DFT results

HSE06@PBE predicts that the (010) surface of GaAl2PAs2 [Imm2] (18.0 Å film) has a calculated band gap of 1.7 eV.
HSE06 gives ordered Mg0.5Zn0.5O(11-20) [R-3m] (6.1 Å film) a calculated band gap of 2.5 eV. Experimentally, Mg0.5Zn0.5O (alloy, P63mc) has a band gap of 4.5 eV (film).
PBE0@PBE predicts that silver bismuth sulphide [R-3m] has a calculated band gap of 1.7 eV. In the lab, AgBiS2 (alloy, Fm-3m) shows a band gap of 0.98 eV (295 K, UV-Vis-NIR absorption).
rev-vdW-DF2 predicts that ordered MoS0.75Se0.5Te0.75 [Cm] has a calculated band gap of 0.6 eV.
PBEsol gives cadmium aluminum oxide [Cmcm] a calculated band gap of 2.6 eV.
r2SCAN gives a 2D sheet of ordered Hf0.5Zr0.5Se2 a calculated band gap of 0.7 eV.
HSE06+D3(BJ) gives the (11-20) surface of In2PSb [P3m1] (6.7 Å film) a calculated band gap of 1.3 eV.
r2SCAN predicts that the (111) surface of L12 NbZn3 [Pm-3m] (4.5 Å film) has a calculated band gap of 0.0 eV.